Simulation summary

r2SCAN run on ScGaN₂ (space group Pmc2₁) finished: shear modulus = 55 GPa, Young's modulus = 148 GPa
HSE06 run on MgZnS₂ (space group Pna2₁) finished: theoretical direct band gap = 4.04 eV
r2SCAN run on FeTi2O5 (space group C2/c) finished: highest magnetic moment on any atom = 3.50 Bohr magnetons, magnetic polarization J = 0.00 T, E(lowest non-FM order) − E(FM) = -25 meV per magnetic atom
r2SCAN run on CdPdAs₄O₁₂ (space group P3̄1m) finished: E_f = -1.2 eV per atom
HSE06 run on Zn₂GaAsN₄ (space group I4̄) finished: net magnetization = 0.0 μB per atom
r2SCAN run on Cu₄BiP₁₀ (space group R3m) finished: net magnetization = 0.0 μB per atom
r2SCAN run on calcium ferrite-type NaTi₂O₄ finished: volume = 10 Å3/atom; vs measured: volume 10.51 Å³/atom (diffraction)
r2SCAN+rVV10 run on Hg₄ZnSe₅ (space group R3m) finished: net magnetization = 0.0 μB per atom
RPBE run on La₂MgSi₂(110) (space group P4/mbm) finished: RPBE-calculated oxygen adsorption energy ΔE_O* = -2.49 eV, RPBE Ead(CO) = -1.27 eV, RPBE adsorption energy of O relative to that of CO = -1.22 eV
r2SCAN+U run on CaFeF₅(102̄) (space group P2₁/c) finished: ionization potential = 8.3 eV
HSE06, of the electrons alone, at long wavelengths run on perovskite lanthanum lutetium oxide finished: n_max − n_min = 0.051, optical refractive index = 2.016
r2SCAN+U run on Ba8Ca7CdMo8F56 (space group P1), (010) surface finished: surface formation energy = 0.6 J m-2
r2SCAN+rVV10 run on KCuTe₂ (space group P4₂/ncm) finished: net magnetization = 0.0 μB per atom
r2SCAN+rVV10 run on Zn2GeSe4 (space group I-42m) finished: E_f = -0.6 eV per atom
r2SCAN+rVV10 run on In₂O(PO₄) (space group P1̄) finished: calculated density = 5.72 g/cm^3, formation energy with respect to competing phases = -21 meV per atom, cohesive energy = 5.01 eV per atom
r2SCAN run on half-Heusler MnPdSb (space group F4̄3m) finished: E_f = -0.5 eV per atom